formula, symmetry, experiment, method, V/N [Å3/atom]
beta-PdBi₂, -, volume 24.46 Å³/atom (diffraction), r2SCAN+rVV10, 25
Sr₂EuGa₆, "P6/mmm, No. 191", -, r2SCAN, 25
manganese metavanadate, "C2/m, No. 12", volume 11.39 Å³/atom (diffraction), PBE, 14
Cs₄GeSi₃, "Cc, No. 9", -, r2SCAN, 40